Computed values

r2SCAN run on cubic Y2CoGa [No. 225] finished: density = 5.91 g/cm³, cohesive energy = 4.36 eV/atom, states at Fermi level = 0.41 per eV per atom
r2SCAN+rVV10 run on tetragonal MgMo4B4 [No. 115] finished: energy of formation = -0.4 eV/atom
r2SCAN run on YMoC [C2/m] finished: density = 6.74 g/cm³, cohesive energy = 5.99 eV/atom, states at Fermi level = 0.559 per eV per atom
HSE (33% exact exchange) defect energies in mass action run on GaSb with 40% AlSb, doped with 10^19.65 cm⁻³ Be, grown at 700 °C with anion share 0.5 finished: log10 of the holes per cm³ = 19.65, log10 of the compensating charge per cm³ = 14.84, log10 of the solubility per cm³ = 19.49, supersaturation = 0.0686 eV
Our DFT code (PBEsol) run on In2O3: In2O3 with 3 O and 1 H added, in charge state −1, structure a420af finished: energy from the start = 1.04 eV
r2SCAN run on Cd3TeO6 [P21/c] finished: net moment = 0.0 μB/atom
r2SCAN run on orthorhombic Nd2NiGe3 [No. 44] finished: density = 7.38 g/cm³, energy above competing phases = 34 meV/atom, states at Fermi level = 0.40 per eV per atom
r2SCAN+rVV10 run on rhombohedral BaAg4S3 [No. 166] finished: net moment = 0.0 μB/atom
PBEsol Born-Oppenheimer dynamics run on Cd knock-out event in GaP at −2.2% lattice strain finished: displacement threshold = 7.87 eV
DD-r2SCANH run on orthorhombic potassium formate [No. 63] finished: excess of the least direct gap over the band gap by DD-r2SCANH = 0.00 eV
r2SCAN run on rhombohedral Co2PtCu [No. 166] finished: density = 12.82 g/cm³, cohesive energy = 4.87 eV/atom, states at Fermi level = 0.491 per eV per atom
r2SCAN run on tetragonal Zr3GeO8 [No. 121] finished: volume = 11 Å³/atom; vs measured: volume 10.91 Å³/atom (diffraction)
VASP (mBJ) run on calculated GaSb structure finished: log10 of the direct electron Auger coefficient Cn = -30.16 cm⁶/s, log10 of the direct hole Auger coefficient Cp = -28.58 cm⁶/s, height of the lowest X or L valley = 0.156 eV
r2SCAN run on monoclinic SrCuC [No. 12], (11-2) surface finished: work function = 2.7 eV
r2SCAN run on tetragonal ZrIr3Pt2Al2 [No. 123] finished: energy of formation = -1.0 eV/atom
r2SCAN run on CaGe [Pnma] finished: energy of formation = -0.7 eV/atom
PBEsol run on PrAlH6 [R-3m] finished: PBEsol gap of the bands other than f, at the valence in the Hubbard-I limit = 1.7 eV
VASP (PBEsol with hybrid band edges) run on crystal of GaSe grown at anion share 1 and a temperature of 900 °C, with zinc doping of 10^19 per cm³ finished: log10 of the holes per cm³ = 16.39, log10 of the compensating charge per cm³ = 18.24, supersaturation = 0.349 eV
r2SCAN run on rhombohedral TbNi12B6 [No. 166] finished: energy of formation = -0.4 eV/atom
an optimally tuned hybrid (PBE-based, with a spin-orbit correction) run on rhombohedral thallium oxychloride [No. 166] finished: theoretical excess of the least direct gap over the band gap, by the optimally tuned hybrid = 0.08 eV
PBE run on tetragonal CsPt2P2 [No. 139] finished: net moment = 0.0 μB/atom
r2SCAN run on monoclinic MgHgP2O7 [No. 5] finished: net moment = 0.0 μB/atom
optB86b-vdW run on trigonal ZrTeSe [No. 156] finished: barrier to sliding = 3.66 meV/Å²
r2SCAN run on HeLa2B12 [I4/mmm], no spin finished: theoretical band gap = 0.0 eV